DFT results

BaAlSiF (space group P4/nmm), (100) surface, 4.2 Å film by r2SCAN+D4+SOC -> surface energy 0.84 J m-2
intermetallic Y₃PdCu₂(110) surface (space group No. 123), 7.3 Å thick film by mBEEF -> theoretical bandgap energy 0.00 eV
potassium silver cobalt hydride (K₂AgCoH₆) (space group No. 164) by r2SCAN+rVV10 -> atomic volume 13.4 Å3/atom
NbFeNiGa (space group I-4m2), (100) surface, 7.7 Å film by DFT (PBEsol) -> surface energy 2.50 J m-2
ZrSnPtS6 (space group Cm), neutral Zr vacancy, 36-atom cell by r2SCAN+rVV10 -> M_tot per cell 0.000 Bohr magnetons
ordered Ga₀.₂₅Al₀.₇₅As (space group No. 8) by r2SCAN meta-GGA -> cell length a 26.30 Å, b-axis length 4.015 Å, unit-cell edge length c 6.953 Å
NbIr3 (space group Pm-3m), (311) surface, 3.5 Å film by HSE06 hybrid DFT (remark: doubtful: it includes the strain energy of another functional's geometry) -> surface energy 3.48 J m-2
nickel rhodium fluoride (NiRhF₆) (space group No. 148), platinum dopant on a nickel site (Pt_Ni), 1 in every 4 substituted by r2SCAN meta-GGA -> M_tot per cell 8 Bohr magnetons, largest on-site spin moment 1.816 Bohr magnetons
GaIn₃SSe₃ (space group No. 26), freestanding sheet, 2L by HSE06+D3 -> theoretical smallest direct gap 2.031 eV
indium gallium aluminum phosphide (InGa₃Al₂P₆) (space group No. 5) by r2SCAN+D3(BJ)-ATM (remark: doubtful) -> me* 0.37 m0
CHf₃N₂ (space group No. 123), zirconium dopant on a hafnium site (Zr_Hf) (next to 2 C and 4 N), 1 in every 24 substituted by r2SCAN meta-GGA -> substitution energy 0.01 eV
Sc5ZrRu6 (space group Immm), (001) surface, 6.7 Å film by HISS -> average DOS within approximately ±0.2 eV of the Fermi level 0.723 states/eV per atom
Ag2SbF8 (space group C2/m), (100) surface, 10.0 Å film by r2SCAN+D3(BJ) (remark: doubtful: it includes the strain energy of another functional's geometry) -> surface energy 0.25 J m-2
intermetallic ScZrRuAg(110) surface (space group No. 99), 6.7 Å thick film by r2SCAN meta-GGA -> average DOS within approximately ±0.2 eV of the Fermi level 0.687 states/eV per atom
intermetallic CaRhPtGa₂(100) surface (space group No. 129), 6.4 Å thick film by DFT (PBEsol) (remark: doubtful) -> average DOS within approximately ±0.2 eV of the Fermi level 0.366 states/eV per atom
zinc tin oxide (ZnSnO₃) (space group No. 30), neutral vacant oxygen site (Va_O) (site 4 of 4), 40-atom supercell by GW (G0W0@PBEsol) -> theoretical largest spacing between adjacent energy levels near the Fermi level 2.249 eV, theoretical energy gap between occupied and unoccupied states 2.249 eV; vs experimental value: undoped ZnSnO3 (R-3): band gap = 3.7 eV (powder, optical absorption)